Computed values

We ran r2SCAN+D3(BJ) on the (001) surface plane of SrSnF6 in Fm-3m (17.5 Å film) and found that its surface energy is 0.3 J/m2.
When Pd at the Ge position in wurtzite-derived magnesium germanium nitride (1 in 8) is calculated with rSCAN (remark: doubtful: it includes the strain energy of another functional's geometry), the substitution energy is 5.7 eV.
When Mn substituting for Hf in 1T-HfSe2 in P-3m1 (1 in 9) is calculated with hybrid DFT (HSE06) (remark: doubtful: the run may have ended in a false, metastable or unconverged electronic or spin state), the calculated widest gap near the Fermi level is 0.667 eV, the calculated gap between filled and empty levels is 0.667 eV, the net spin moment of the cell is 1 μB and the largest spin moment on one atom is 1.456 μB. Experimentally, undoped HfSe2 (1T octahedral layered, P-3m1) has a band gap of 1.13 eV.
We ran PET-MAD-S 1.6 (machine-learned potential) on a neutral Sb vacancy in Zr4AlC2Sb in P-6m2 (32-atom cell, from the pure elements) and found that its formation energy is 2.1 eV.
When Pd at the Pt position (site 1 of 4) in Pt2Cu in P3m1 (1 in 24) is calculated with SOGGA11 (remark: doubtful: it includes the strain energy of another functional's geometry), the substitution energy is 0.1 eV.
We ran r2SCAN+rVV10 on NbCr2Se2S4 in Cm and found that its density is 4.558 g/cm³, its mean distance to the nearest neighbour is 2.392 Å, its lattice constant a is 12.97 Å, its lattice constant b is 3.429 Å, its lattice constant c is 8.270 Å and its β of the conventional cell is 106.9 °.
When Sr2Au3Al6 in P31m is calculated with DFT-PBEsol, the density of states within about 0.4 eV of the Fermi level is 0.422 states/eV per atom.
We ran r2SCAN+SOC on the (010) surface plane of Sc4BBr3Cl2 in C2/m (3.6 Å film) and found that its electron affinity is 2.7 eV.
We ran PBE0 on a neutral As vacancy (6-fold site) in K7TaAs4 in Pmn21 (24-atom cell) and found that its net spin moment of the cell is 1 μB and its largest spin moment on one atom is 0.546 μB.
When a film with its surfaces parallel to the (100) planes of Y4Al2O (about 11 Å thick (on the ordered crystal's own axes), with In for the outermost Y) is calculated with DFT (r2SCAN), the work function is 3.5 eV.
We ran PBEsol+DMFT on Mn2Co4SnPb in P4/mmm and found that its largest lasting moment of a d shell in the paramagnet is 3.587 μB and its largest instantaneous moment of a d shell is 3.728 μB.
When Al at the Zn position in Mo3Zn in Pm-3n (1 in 8) is calculated with DFT-PBEsol, the substitution energy is -1.2 eV.